DFT results

Q: What does DFT (r2SCAN) give for a (1 1 0)-oriented surface of NbZrHfN₃ (I4mm) (thickness t = 4.5 Å)?
A: The workfunction is 2.81 eV.

Q: What does DFT-PBEsol give for a neutral palladium vacancy in NiPdGe (P4/nmm) (24-atom cell, μ_i = μ_i(pure element))?
A: The formation energy is 1.56 eV.

Q: What does SevenNet-0 (machine-learned potential) give for Nb substituting for Mo (next to 6 Te) in Mo2STe3 (P-3m1) (1 in 12) (remark: doubtful: it includes the strain energy of another functional's geometry)?
A: The substitution energy E_sub is -0.48 eV.

Q: What does DFT (LDA) give for an atomically thin sheet of alpha-GeS (2-layer)?
A: The IP is 5.13 eV.
In experiments on GeS (orthorhombic layered, Pnma), the ionisation energy is 5.74 eV (XPS).

Q: What does DFT-PBE give for a (1 1 0)-oriented surface of cubic BN (thickness t = 9.0 Å)?
A: The mean nearest-neighbor separation is 1.525 Å, the separation of the film's two opposite outermost atomic planes is 7.673 Å and the smallest interatomic separation is 1.458 Å.

Q: What does rev-vdW-DF2 give for a tantalum substitutional on zirconium in TiZrN₂ (P6̄m2) (doped with 25% tantalum)?
A: The electronic DOS in a window of about ±0.4 eV centered on the Fermi energy is 0.371 states/eV per atom.

Q: What does DFT-PBEsol give for Ti substituting for Hf in HfVO4 (Cmmm) (1 in 4) (remark: doubtful)?
A: The substitution energy E_sub is 0.97 eV.

Task: estimate the DFT-PBE result for a sulfur substitutional on arsenic (site 1 of 4) in Ga₃PAs₂ (Cm) (substituted fraction x = 1/8) (remark: doubtful: it includes the strain energy of another functional's geometry).
Answer: substitution energy E_sub 0.29 eV

Task: estimate the PET-OMat-S (machine-learned potential) result for the (10-10) surface of TaNb2N3 (P-62m) (4.5 Å film).
Answer: specific surface energy 2.23 J m⁻²

Task: estimate the DFT-PBEsol result for a hydrogen substitutional on oxygen in cubic ThO₂ (substituted fraction x = 1/16).
Answer: net magnetic moment of the simulation cell (spin only) 1 μ_B and maximum site-projected spin moment 0.044 μ_B

Q: What does DFT (r2SCAN) give for Cu₂BaO₂ (I4₁/amd)?
A: The formation energy is -1.52 eV/atom.

Q: What does DFT (LDA) give for stishovite (SiO₂) (P4₂/mnm)?
A: The formation energy is -3.16 eV/atom.
Measurements on it find a formation enthalpy of -874.4 kJ/mol (stishovite, 298 K).

Task: estimate the DFT-PBEsol result for a (0 0 1)-oriented surface of Hf₂MgO₅ (Cmcm) (thickness t = 5.2 Å).
Answer: IP 5.48 eV

Q: What does PBE+D3(BJ) give for an atomically thin sheet of tetragonal SnO (1 layer thick)?
A: The cleavage energy E_cl is 0.56 J m⁻².

Q: What does SevenNet-0 (machine-learned potential) give for an aluminum substitutional on silicon in WGeSi (I4mm) (substituted fraction x = 1/9)?
A: The substitution energy E_sub is -0.09 eV.

Task: estimate the DFT (r2SCAN) result for a silicon substitutional on nitrogen (site 1 of 3) in B₂NP (Cm) (substituted fraction x = 1/8) (remark: doubtful: it includes the strain energy of another functional's geometry).
Answer: substitution energy E_sub 2.18 eV

Task: estimate the PBE0 result for GaBAl₆P₈ (P1).
Answer: calculated E_g 2.81 eV

Q: What does r²SCAN+rVV10 give for TiZr₂HfTe₈ (P2/m) (remark: doubtful: it includes the strain energy of another functional's geometry)?
A: The formation energy is -0.95 eV/atom.

Task: estimate the DFT (r2SCAN) result for a (112̄0)-oriented surface of NbTiC₂ (R3̄m) (thickness t = 7.7 Å).
Answer: workfunction 3.81 eV

Task: estimate the SevenNet-l3i5 (machine-learned potential) result for the (100) surface of LaAlO3 (I4/mcm) (8.1 Å film).
Answer: specific surface energy 1.19 J m⁻²

Task: estimate the DFT-PBE result for Sn₂CGe (R3m).
Answer: a 3.965 Å and unit-cell parameter c 20.14 Å

Q: What does PBEsol+D3(BJ) give for Al4InAs3Sb2 (Cm)?
A: The formation energy is -0.19 eV/atom.

Q: What does PBEsol0 give for a neutral antimony vacancy (site 2 of 3) in GeBiSb₃Te₇ (P3m1) (36 atoms/cell) (remark: doubtful)?
A: The net magnetic moment of the simulation cell (spin only) is 0.498 μ_B and the maximum site-projected spin moment is 0.035 μ_B.

Q: What does DFT (r2SCAN) give for a (0 1 0)-oriented surface of PtRu₂ (Immm) (thickness t = 9.6 Å)?
A: The specific surface energy is 3.04 J m⁻².